First-principles data

compound; space group; case; functional; remark; result; measured
MgCdPb₂Sb₄; I-4; -; LDA; -; average DOS within approximately ±0.2 eV of the Fermi level 0.095 states/eV per atom; -
Au; Im-3m; -; PBEsol; -; V/N 17 Å3/atom; Au (Fm-3m): volume 16.88 Å³/atom (293 K, diffraction)
MgAu2ZnSn; P3m1; -; PET-MAD-S 1.6 (machine-learned potential); without LO-TO splitting; top zone-centre optical mode 254 1/cm; -
ordered GaP₀.₈Sb₀.₂; R3m; -; GFN1-xTB (tight binding); -; "elastic stiffness constant C44 26.89 GPa; Hill-averaged Poisson ratio 0.306; empirical Vickers hardness estimate 4.427 GPa; longitudinal sound velocity v_l (polycrystalline) 5.020 km/s; transverse sound velocity v_t of the polycrystalline aggregate 2.653 km/s; Debye temperature (elastic) 307.4 K"; -
Ga₂PN; P3m1; -; r2SCAN; -; "ρ 4.907 g/cm³; mean nearest-neighbour distance 2.067 Å; unit-cell edge length a 3.514 Å; lattice parameter c 5.835 Å; mean N-site bond distance (CN = 4) 2.066 Å"; -
RbHgBiBr3Cl3; P1; -; r2SCAN; -; electron effective mass m* 0.94 mₑ; -
ordered Mg₀.₄Cd₀.₆Te; I-4m2; -; LDA; -; computed minimum direct energy gap 1.236 eV; Mg0.4Cd0.6Te (alloy, F-43m): band gap 2.35 eV (film, 5 K)
W₂Mo₂Te₅Se₃; Pm; -; r2SCAN+rVV10; -; "ρ 8.285 g/cm³; mean nearest-neighbour distance 2.610 Å; unit-cell edge length a 5.963 Å; unit-cell parameter b 3.452 Å; lattice parameter c 13.97 Å; interaxial angle β in the conventional cell 91.16 degrees"; -
antiperovskite La₃InO; Pm-3m; under an applied pressure of 1.5 GPa; PBEsol; -; average DOS within approximately ±0.2 eV of the Fermi level 0.612 states/eV per atom; -
Ge₃N₄; P31c; -; HSEsol; -; computed energy band gap 3.8 eV; -
BeZn₃Se₄; I-42m; -; SG4; -; V/N 21 Å3/atom; -
Sc₄HfZrCo₆; I4/mmm; -; r2SCAN; -; "unit-cell edge length a 4.465 Å; lattice parameter c 18.97 Å; ρ 7.054 g/cm³; mean nearest-neighbour distance 2.713 Å"; -